formula	space group	case	method	remark	result	experimental value
Zr4SeS	C2/m	-	LDA	-	theoretical band gap 0.00 eV	-
MgSc2O	R-3m	-	AM05	-	density of electronic states g(E) within roughly 0.4 eV on either side of the Fermi level 0.626 states/eV per atom	-
Rh2PtAl4	R-3m	-	PBEsol	-	volume 14.7 Å^3/atom	-
Pt2SnGeO2	Pc	(2,2) superlattice	PBEsol	-	electron effective mass m* 0.28 m0	-
TiZnGa	P63/mmc	-	r2SCAN	-	unit cell dimension a 4.203 angstrom; length of lattice vector c 5.905 angstrom; density 6.726 g/cm³; average nearest-neighbor distance 2.565 angstrom; average nearest-neighbor distance around Zn (CN = 3) 2.427 angstrom	-
Ti2Sn	P63/mmc	-	PBEsol	-	volume 17.7 Å^3/atom	volume 17.81 Å³/atom (diffraction)
LaAuCuSn2	P4/nmm	-	PET-OMat-S (machine-learned potential)	-	elastic constant C11 105.8 GPa; elastic constant C12 50.32 GPa; elastic constant C13 65.86 GPa; elastic constant C33 105.1 GPa; elastic constant C44 -10.15 GPa; maximum zone-centre vibrational frequency of the computational cell 213.8 cm-1	-
ordered NiZr0.5Ti0.5	C2/m	(2,2) superlattice	EAM (force field)	doubtful: it relaxed to a cell whose proportions differ from the given one's by over 8%	VRH shear modulus G 42.35 GPa; Hill Young's modulus EH 113.9 GPa; ν_VRH 0.345; speed of sound (longitudinal, polycrystalline) 5.022 km s⁻¹; polycrystalline transverse sound velocity 2.443 km s⁻¹; elastic-constant Debye temperature TD 331.3 K	-
IrGaSi	P2/m	(1,1) superlattice	BLYP	doubtful: it includes the strain energy of another functional's geometry	ΔEf -0.21 eV per atom	-
NiPtAuZn	P4/mmm	1 + 1 superlattice	AM05	-	net magnetic moment μ 0.08 Bohr magnetons per atom	-
WSTe	-	sheet, two layers, parallel, S over W	r²SCAN+D3(BJ)	-	unit cell dimension a 3.347 angstrom; average nearest-neighbor distance 2.523 angstrom; vertical distance between the top and bottom atoms 10.00 angstrom; centre-to-centre interlayer spacing 6.632 angstrom	-
GeSe2	P21/c	-	HSE06+D3	-	average nearest-neighbor distance around Se (CN = 2) 2.363 angstrom	-
alpha-MnSe	-	-	MVS	not the ground state	net magnetic moment μ 2.50 Bohr magnetons per atom	-
Sc2AsS	R-3m	-	HSE06	-	theoretical band gap 0.00 eV	-
Na2RhSbSe4	P21/m	2 + 2 superlattice	r2SCAN	-	ΔEf -0.75 eV per atom	-
Hf2FeIr	Fm-3m	-	LAK	-	volume 17.2 Å^3/atom	-
Mg2Au4AlGa	P-3m1	(1,1) superlattice	PET-OMAD-S (machine-learned potential)	-	ΔEf -0.49 eV per atom	-
ordered Ta0.5Nb0.5B2	P6/mmm	(2,2) superlattice	HSE06	-	density of electronic states g(E) within roughly 0.4 eV on either side of the Fermi level 0.289 states/eV per atom; VRH shear modulus G 224.2 GPa; Hill Young's modulus EH 544.3 GPa; elastic constant C11 654.4 GPa; elastic constant C12 125.3 GPa; elastic constant C13 202.5 GPa	-
Co2AsTe2	-	sheet	PBEsol+DMFT	-	largest paramagnetic-state d-shell local moment at long times 0.096 μ_B; maximum instantaneous local moment of a d shell 1.347 μ_B; quasiparticle mass enhancement factor m*/mb 1.269	-
Nb6CoRh	P-4m2	(2,2) superlattice	HSE06	-	volume 16.4 Å^3/atom	-
Pd2AlCu	Pmma	(2,2) superlattice	PBEsol	-	density of electronic states g(E) within roughly 0.4 eV on either side of the Fermi level 0.273 states/eV per atom; VRH shear modulus G 65.30 GPa; Hill Young's modulus EH 174.7 GPa; ν_VRH 0.338; speed of sound (longitudinal, polycrystalline) 5.333 km s⁻¹; polycrystalline transverse sound velocity 2.640 km s⁻¹	-
CoAg2NiAl4	Pmmm	-	MACE-MPA-0 (machine-learned potential)	-	volume 13.9 Å^3/atom	-
ordered MgSe0.5S0.5	Pmc21	(1,1) superlattice	r2SCAN	-	electron effective mass m* 0.25 m0	-
InBiV2O8	I-4	1 + 1 superlattice	MS0	-	absorption edge at α = 10 μm⁻¹ 2.586 eV; 589 nm reflectivity 23.13 %; index of refraction n for 589 nm light 2.853; imaginary part of the refractive index at 589 nm 0.000; index of refraction n for 193 nm light 2.588; imaginary part of the refractive index at 193 nm 1.609	-
Ca4Pt4ZnCd	Pmmn	2 + 2 superlattice	PET-OMAD-S (machine-learned potential)	-	volume 21.1 Å^3/atom	-
YLuTa2N4	P-3m1	(3,3) superlattice	AM05	doubtful: it includes the strain energy of another functional's geometry	ΔEf -1.78 eV per atom	-
BaAlSnH	P3m1	-	r²SCAN+D3(BJ)	-	electron effective mass m* 0.36 m0	-
SrCeN2	R-3m	-	HSE06	-	ΔEf -1.37 eV per atom	-
NbMoB4	P6/mmm	(1,1) superlattice	r2SCAN	-	ΔEf -0.51 eV per atom	-
Sb2SSe2	-	two-dimensional crystal	MGGAC	-	ionisation energy 5.73 eV	-
LaDyCo4B2C2	Amm2	(1,1) superlattice	HSE06	not the ground state	theoretical band gap 0.00 eV	-
KFeO3	Pm-3m	-	OFR2	-	net magnetic moment μ 0.81 Bohr magnetons per atom	-